Computed values

At the r²SCAN level, Ag3 Al1 Sr2 in Cm shows an E_f of -0.27 eV/atom.

According to r²SCAN, Hf4 N3 in R3̄m has an E_f of -1.69 eV/atom.

At the r²SCAN level, YZr4N4 in C2/m shows an E_f of -1.73 eV/atom.

According to r²SCAN, Ga3 Th4 Zn1 in Imm2 has an E_f of -0.50 eV/atom.

According to r²SCAN, Hf1 N4 Ti5 in C2/m has an E_f of -1.61 eV/atom.

According to r²SCAN, Ca1 In2 Pd1 in Cmcm has an E_f of -0.72 eV/atom.

At the r2SCAN+rVV10 level, Ag1 As1 O4 in C2/c shows an E_f of -0.78 eV/atom.

According to r²SCAN, Ag1 Ca2 Si3 in Fmmm has an E_f of -0.52 eV/atom.

At the r²SCAN level, Ga5 Ir6 Mn1 in Immm shows an E_f of -0.48 eV/atom.

According to r2SCANh, O6 Sc3 Y1 in Ia3̄ has an E_f of -3.87 eV/atom.

At the r²SCAN level, Hf₂SnN MAX phase shows an E_f of -1.11 eV/atom.

According to r²SCAN, Ge2Te3 in C2/c has an E_f of -0.05 eV/atom.

At the r2SCAN+D4 level, HfZrSeS5 in Pm shows an E_f of -1.39 eV/atom.

According to r²SCAN, Sb3 Y5 in P6₃/mcm has an E_f of -1.09 eV/atom. In the lab, it shows a formation enthalpy of -888.4 kJ/mol (powder, high-temperature direct synthesis calorimetry).

According to r²SCAN, Hf1 N5 Y5 in C2/m has an E_f of -1.73 eV/atom.

According to r²SCAN, As1 Be1 Zr2 in P2₁/m has an E_f of -0.89 eV/atom.

At the r²SCAN level, Zr2Zn in I4/mmm shows an E_f of -0.20 eV/atom.

At the r²SCAN level, Ca1 O5 Si2 in Pbam shows an E_f of -3.04 eV/atom. In the lab, Ca1 O5 Si2 (P-1) shows a formation enthalpy of -2483 kJ/mol, or -3.217 eV per atom (by high-temperature oxide melt calorimetry).

According to r²SCAN, Li2ZnMnF6 in R3 has an E_f of -2.90 eV/atom.

According to r²SCAN, Bi1 Cu3 Mg2 O6 in R3̄c has an E_f of -1.50 eV/atom.

At the r²SCAN level, O2 Sb1 Zr2 in I4/mmm shows an E_f of -2.50 eV/atom.

At the r²SCAN level, Mo3 Si4 in I4/mmm shows an E_f of -0.41 eV/atom.

According to r2SCAN+rVV10, Sc3 Te6 Tl2 in C2/m has an E_f of -1.08 eV/atom.

According to HSE06+D3, Se1 Te1 Zr1 in P3m1 has an E_f of -1.29 eV/atom.

At the r²SCAN level, Ga1 Mn7 N2 in P4/mmm shows an E_f of -0.36 eV/atom.

At the r²SCAN level, SrAlGe in P-6m2 shows an E_f of -0.56 eV/atom.

According to r2SCAN+U, Fe₂(C₂O₄)(HPO₄)₂·4H₂O in P2₁/c has an E_f of -1.54 eV/atom.

According to r²SCAN, orthorhombic MgGeN2 in Pna21 has an E_f of -0.73 eV/atom.

At the r²SCAN level, Os1 Si1 Zr1 in Pnma shows an E_f of -0.91 eV/atom.

According to r²SCAN, Mo2 Ta1 Ti2 in R3̄m has an E_f of -0.14 eV/atom.

At the r²SCAN level, Sm4Ag3Zn in P4/mmm shows an E_f of -0.32 eV/atom.

According to GGA-PBEsol, Mo3 Nb4 Ti1 in R3̄m has an E_f of -0.09 eV/atom.